Hg3AsS4Br (space group P6_3mc, no. 186), on the r2SCAN structure / B3LYP (remark: it relaxed far from the starting structure) / computed lowest direct bandgap 2.94 eV
YbAs (space group Fm-3m, no. 225) / DFT (PBE) / volume per atom 24 Å³/atom; vs experimental value: volume 23.12 Å³/atom (diffraction)
orthorhombic LaGaO3 / r²SCAN+D4, under hydrostatic pressure / bulk modulus B 182 GPa; vs experimental value: bulk modulus 165 GPa (second-order Birch-Murnaghan fit to published V-P data)
InNbO4 (space group P2/c, no. 13) / B3LYP / cell length a 4.874 angstrom / length of lattice vector b 5.859 angstrom / c 5.195 angstrom / β angle 91.06 degrees; vs experimental value: a = 4.843, b = 5.771, c = 5.149 Å (powder X-ray diffraction at ambient conditions, on the paper's own axes)
diamond cubic Si (space group Fd-3m, no. 227) / r²SCANh / cell length a 5.439 angstrom; vs experimental value: a = 5.4 Å (298 K, rounded to two digits)
KYbSiS4 (space group P21), on the r2SCAN structure / B3LYP / computed lowest direct bandgap 1.85 eV
wurtzite-stannite Cu2CdGeS4 / optB88-vdW / volume per atom 20 Å³/atom; vs experimental value: volume 19.85 Å³/atom (diffraction)
zinc-blende ZnS / optB88-vdW / cell length a 5.433 angstrom; vs experimental value: a = 5.43 Å (zinc blende)
L21 Ni2HfAl / DFT (PBEsol) / cell length a 6.020 angstrom; vs experimental value: a = 6.081 Å (Cu2MnAl type)
rutile TiO2 / RPBE, Reuss's bound, as under hydrostatic pressure / bulk modulus B 183 GPa; vs experimental value: bulk modulus 206 GPa (rutile)
BaZnF4 (space group Cmc2_1, no. 36) / DFT (PBEsol) / bulk modulus B 61 GPa
chalcopyrite ZnSiP2 (space group I-42d, no. 122) / PBE0 (remark: of the electrons alone, at long wavelengths) / RI 2.95 / optical birefringence 0.00546; vs experimental value: refractive index 3.31 (at 600 nm, in the basal plane, 300 K), size of the birefringence 0.0065 (at 2066 nm, 77 K)